Computed values

CrCo3 (Pmmn) by vdW-DF-cx (remark: doubtful: it includes the strain energy of another functional's geometry) → formation energy from the elements -0.05 eV/atom
Sc₄ZnC₂Pb (P6̄m2, no. 187) by r2SCAN-L → formation energy from the elements -0.59 eV/atom
Sn₂VSe₆ (C2/m, no. 12) by PBEsol+SOC → density of electronic states g(E) within roughly 0.2 eV on either side of the Fermi level 0.550 states/eV per atom, largest local spin magnetic moment μ_spin 1.240 μ_B, maximum magnitude of the site-projected orbital moment 0.040 μ_B
ZrW2NbC4 (C2/m) by DFT-r2SCAN (remark: doubtful: the cells may differ in a second way, such as a distortion that only some of them made, so their differences needn't come from the stated change) → formation energy from the elements -0.40 eV/atom
Fe₃Se₄ (C2/m, no. 12) by r2SCAN+rVV10 → net magnetic moment μ 0.62 μ_B/atom; vs experiment: saturation moment per atom 0.1671 μB (powder, experimental value quoted from Tewari 2020)
C₂H₇ClN₄O₄S (P1̄, no. 2) by HSE06+D3 → theoretical smallest valence-to-conduction band gap at the same k-point 4.574 eV
PdPt₅ (P4/mmm, no. 123) by r2SCAN+rVV10 → formation energy from the elements -0.01 eV/atom
In₂NiIr₂Zr₃Mg (Amm2, no. 38) by TPSS (remark: doubtful: it includes the strain energy of another functional's geometry) → formation energy from the elements -0.56 eV/atom
Al₄Ga₂P₃Sb₃ (P4̄m2, no. 115), ε_biax = -1.2% in the (001) plane by HSE12s → theoretical smallest valence-to-conduction band gap at the same k-point 1.093 eV, hole effective mass (harmonic mean over directions) 0.223 mₑ
Pd₈Mn (I4/mmm, no. 139), ε_biax = -1.5% in the (110) plane by DFT-HSE06 → V/N 14.8 Å³ per atom
phenacite-type Ge₃N₄, applied [11̄00]–[112̄0] shear of +1.2% by MS0 (remark: doubtful) → hole effective mass (harmonic mean over directions) 5.339 mₑ
InAg₂F₅ (Cmcm, no. 63), ε_biax = -0.5% in the (010) plane by DFT-PBEsol → V/N 17.0 Å³ per atom
CaLiAs (P-6m2) by DFT (LDA) → elastic modulus C33 100.4 GPa, elastic modulus C44 21.26 GPa, ν (Hill average) 0.230, isotropic aggregate VP 5.269 km/s, shear sound speed (polycrystalline) 3.119 km/s, Debye temperature from elastic constants 377.6 K
V₃CrC₂N₂ (P6̄m2, no. 187) by DFT (LDA) → theoretical energy band gap 0.00 eV
Pt₃RuHf₂Si₄ (P4̄m2, no. 115), P = 15 GPa by DFT-r2SCAN → lattice parameter a 3.791 angstrom, c-axis lattice parameter 10.33 angstrom, volumetric mass density 12.93 g/cc, average distance from each atom to its closest neighbor 2.432 angstrom, mean distance d_avg of the 12 nearest atoms from the Hf site 2.941 angstrom
Bi₃SbV₄O₁₆ (P2, no. 3), ε_biax = +1.6% in the (100) plane by vdW-DF-C09 (remark: doubtful) → hole effective mass (harmonic mean over directions) 1.386 mₑ